First-principles data

compound  space group  system  functional  remark  result  experiment
Mn6Fe3GeSi2  P-3m1  -  MACE-MPA-0 (machine-learned potential)  -  modulus of rigidity (Hill average) 71.18 GPa; Young's modulus (Voigt–Reuss–Hill average) 179.0 GPa; C11 256.5 GPa; C12 69.16 GPa; C13 41.89 GPa; C33 286.9 GPa  -
SnPtS2Se2  P2/m  -  MACE-MPA-0+D3(BJ) (machine-learned potential)  -  modulus of rigidity (Hill average) 25.84 GPa; Young's modulus (Voigt–Reuss–Hill average) 66.88 GPa; Voigt-Reuss-Hill Poisson ratio ν_VRH 0.294  -
B2 TiCo  Pm-3m  -  MACE-MPA-0 (machine-learned potential)  -  modulus of rigidity (Hill average) 41.60 GPa; Young's modulus (Voigt–Reuss–Hill average) 115.0 GPa; C11 199.3 GPa; C12 144.3 GPa; C44 54.88 GPa; Voigt-Reuss-Hill Poisson ratio ν_VRH 0.382  shear modulus 54 GPa, Young's modulus 143 GPa, C11 203 GPa (rectangular parallelepiped resonance), C12 129 GPa (rectangular parallelepiped resonance), C44 68 GPa (rectangular parallelepiped resonance)
GaSc4N5  R-3m  -  SevenNet-l3i5+D3(BJ) (machine-learned potential)  -  modulus of rigidity (Hill average) 112.9 GPa; Young's modulus (Voigt–Reuss–Hill average) 286.9 GPa; C11 379.8 GPa; C12 136.6 GPa; C13 109.8 GPa; C33 404.1 GPa  -
TaInC2  P6_3mc  -  PET-OMat-S+D3(BJ) (machine-learned potential)  -  modulus of rigidity (Hill average) 44.06 GPa; Young's modulus (Voigt–Reuss–Hill average) 120.4 GPa; C11 240.7 GPa; C12 148.6 GPa; C13 91.30 GPa; C33 219.9 GPa  -
NbTaCu6Te8  P-42m  -  PET-MAD-S 1.6 (machine-learned potential)  -  modulus of rigidity (Hill average) 19.22 GPa; Young's modulus (Voigt–Reuss–Hill average) 48.50 GPa; C11 62.77 GPa; C12 19.13 GPa; C13 19.39 GPa; C33 64.04 GPa  -
NbTa3Hf2C6  Cm  -  MACE-MPA-0 (machine-learned potential)  -  modulus of rigidity (Hill average) 222.4 GPa; Young's modulus (Voigt–Reuss–Hill average) 545.6 GPa  -
Ge4C  I-4m2  -  GFN1-xTB (tight binding)  -  modulus of rigidity (Hill average) 43.44 GPa; Young's modulus (Voigt–Reuss–Hill average) 112.5 GPa; C11 161.5 GPa; C12 51.36 GPa; C13 64.85 GPa; C33 136.2 GPa  -
BiCuCe  F-43m  -  PET-OMat-S (machine-learned potential)  -  modulus of rigidity (Hill average) 25.93 GPa; Young's modulus (Voigt–Reuss–Hill average) 68.39 GPa; C11 115.9 GPa; C12 36.35 GPa; C44 19.34 GPa; Voigt-Reuss-Hill Poisson ratio ν_VRH 0.319  -
Ga2MoMn  P2_1/m  -  MACE-MPA-0 (machine-learned potential)  -  modulus of rigidity (Hill average) 45.57 GPa; Young's modulus (Voigt–Reuss–Hill average) 120.7 GPa  -
bcc Ta  -  -  MACE-MPA-0 (machine-learned potential)  -  modulus of rigidity (Hill average) 34.27 GPa; Young's modulus (Voigt–Reuss–Hill average) 97.33 GPa; C11 240.6 GPa; C12 183.9 GPa; C44 38.95 GPa; Voigt-Reuss-Hill Poisson ratio ν_VRH 0.420  shear modulus 69 GPa (annealed), Young's modulus 190 GPa, C11 267 GPa (bcc), C12 157.4 GPa (single crystal, 300 K, adiabatic), C44 81.8 GPa (single crystal, 298 K, adiabatic), Poisson's ratio 0.35 (bcc, soft annealed)
β-Mg2Si  -  -  MACE-MPA-0 (machine-learned potential)  -  modulus of rigidity (Hill average) 32.66 GPa; Young's modulus (Voigt–Reuss–Hill average) 80.37 GPa; C11 98.82 GPa; C12 25.11 GPa; C44 30.13 GPa; Voigt-Reuss-Hill Poisson ratio ν_VRH 0.230  shear modulus 47.6 GPa (single crystal, isotropic average of measured single-crystal elastic constants), Young's modulus 117 GPa, C11 121 GPa (300 K), C12 22 GPa, C44 46.4 GPa (sound velocities), Poisson's ratio 0.18
PbNbCSn  P3m1  -  PET-OMat-S (machine-learned potential)  -  modulus of rigidity (Hill average) 26.32 GPa; Young's modulus (Voigt–Reuss–Hill average) 68.71 GPa; C11 101.0 GPa; C12 59.20 GPa; C13 26.41 GPa; C33 105.6 GPa  -
galena (PbS)  -  -  r2SCAN  -  modulus of rigidity (Hill average) 32.28 GPa; Young's modulus (Voigt–Reuss–Hill average) 81.70 GPa; C11 138.8 GPa; C12 17.64 GPa; C44 20.59 GPa  shear modulus 31.9 GPa (295 K, Voigt-Reuss-Hill average of measured elastic constants), Young's modulus 70.2 GPa (300 K, from measured sound speeds, ultrasonic pulse-echo), C11 126 GPa (cubic, single crystal, 298 K), C12 28.9 GPa (galena, 298 K), C44 23 GPa (300 K)
BAlPSb  P3m1  -  MACE-MPA-0 (machine-learned potential)  -  modulus of rigidity (Hill average) 28.03 GPa; Young's modulus (Voigt–Reuss–Hill average) 75.03 GPa; C11 135.7 GPa; C12 64.21 GPa; C13 47.54 GPa; C33 112.8 GPa  -
AlInSe3  P6_3/mmc  -  PBE+D3(BJ)  -  modulus of rigidity (Hill average) 21.65 GPa; Young's modulus (Voigt–Reuss–Hill average) 58.41 GPa; C11 86.95 GPa; C12 67.45 GPa; C13 35.19 GPa; C33 130.4 GPa  -
TlAuCs2I6  P4/mmm  -  PET-OMat-S (machine-learned potential)  -  modulus of rigidity (Hill average) 3.98 GPa; Young's modulus (Voigt–Reuss–Hill average) 10.77 GPa; C11 24.86 GPa; C12 10.78 GPa; C13 3.96 GPa; C33 23.67 GPa  -
CdCaSSe  Pmm2  -  revPBE  -  modulus of rigidity (Hill average) 8.16 GPa; Young's modulus (Voigt–Reuss–Hill average) 22.83 GPa; Voigt-Reuss-Hill Poisson ratio ν_VRH 0.400; isotropic aggregate VP 3.759 km s⁻¹; S-wave velocity of the polycrystalline material 1.538 km s⁻¹  -
NiPdGe  P3m1  -  PET-OMat-S (machine-learned potential)  -  modulus of rigidity (Hill average) 19.34 GPa; Young's modulus (Voigt–Reuss–Hill average) 54.76 GPa; C11 209.2 GPa; C12 168.4 GPa; C13 111.1 GPa; C33 85.90 GPa  -
Na3AsSe3  R3c  -  SevenNet-l3i5+D3(BJ) (machine-learned potential)  -  modulus of rigidity (Hill average) 10.16 GPa; Young's modulus (Voigt–Reuss–Hill average) 26.85 GPa; C11 46.62 GPa; C12 22.91 GPa; C13 18.95 GPa; C33 25.05 GPa  -
PbC3  P-4m2  lattice parameters set to GeC3 values  PET-OMAD-S (machine-learned potential)  -  modulus of rigidity (Hill average) 90.00 GPa; Young's modulus (Voigt–Reuss–Hill average) 253.8 GPa; C11 581.3 GPa; C12 420.1 GPa; C13 423.6 GPa; C33 530.4 GPa  -
α-Ga2O3  -  -  SevenNet-0+D3(BJ) (machine-learned potential)  -  modulus of rigidity (Hill average) 80.99 GPa; Young's modulus (Voigt–Reuss–Hill average) 215.5 GPa; energy per atom referenced to the C2/m structure 17.16 meV/atom  Ga2O3 (C2/m): shear modulus 79.9 GPa (single crystal, resonant ultrasound spectroscopy); Ga2O3 (R-3c): Young's modulus 283.4 GPa (film, (0001) face, nanoindentation)
cubic perovskite CrBaO3  Pm-3m  -  PET-OMat-S (machine-learned potential)  not the ground state  modulus of rigidity (Hill average) 63.81 GPa; Young's modulus (Voigt–Reuss–Hill average) 166.1 GPa; C11 174.7 GPa; C12 121.5 GPa; C44 113.0 GPa; Voigt-Reuss-Hill Poisson ratio ν_VRH 0.301  -
Al6CuCoMo  I4mm  -  PET-OMat-S (machine-learned potential)  -  modulus of rigidity (Hill average) 32.86 GPa; Young's modulus (Voigt–Reuss–Hill average) 88.90 GPa; C11 124.2 GPa; C12 97.06 GPa; C13 80.65 GPa; C33 140.8 GPa  -